With r2SCANh, we obtain for Zn7Be24GeTe32 (space group P-43m, #215) a ΔE_f of -0.5 eV atom⁻¹. With r2SCAN+rVV10, we obtain for Ge4SeS3 (space group P-1) a ΔE_f of -0.3 eV atom⁻¹. Calculations on KTa2Mo2Si8N16 (space group Amm2, #38) with DFT-r2SCAN yield a ΔE_f of -1.2 eV atom⁻¹. Calculations on UB6O12 (space group P21/c, #14) with DFT-r2SCAN yield a ΔE_f of -2.7 eV atom⁻¹. Calculations on Ca2ZnN2 (space group I4/mmm, #139) with DFT-r2SCAN yield a ΔE_f of -0.9 eV atom⁻¹. In experiments on it, the formation enthalpy is -379 kJ/mol (298 K, calorimetry). Calculations on B11C3N10 (space group P-6m2, #187) with DFT-r2SCAN yield a ΔE_f of -1.1 eV atom⁻¹. With r2SCAN+rVV10, we obtain for Li2In2TeSe3 (space group Pm) a ΔE_f of -0.9 eV atom⁻¹. With r2SCAN+rVV10, we obtain for Li3GaC3 (space group P-3m1, #164) a ΔE_f of -0.1 eV atom⁻¹. With DFT-r2SCAN, we obtain for Sc13S16 (space group R-3m, #166) a ΔE_f of -2.1 eV atom⁻¹. With DFT-r2SCAN, we obtain for Ti3Pt2C2 (space group R-3m, #166) a ΔE_f of -0.9 eV atom⁻¹. With DFT-HSE06, we obtain for Lu2Ti3O7S2 (space group Cmc21, #36) a ΔE_f of -3.0 eV atom⁻¹. Calculations on ordered CdTe0.25Se0.75 (space group P-43m, #215) with r2SCAN+rVV10 yield a ΔE_f of -0.7 eV atom⁻¹.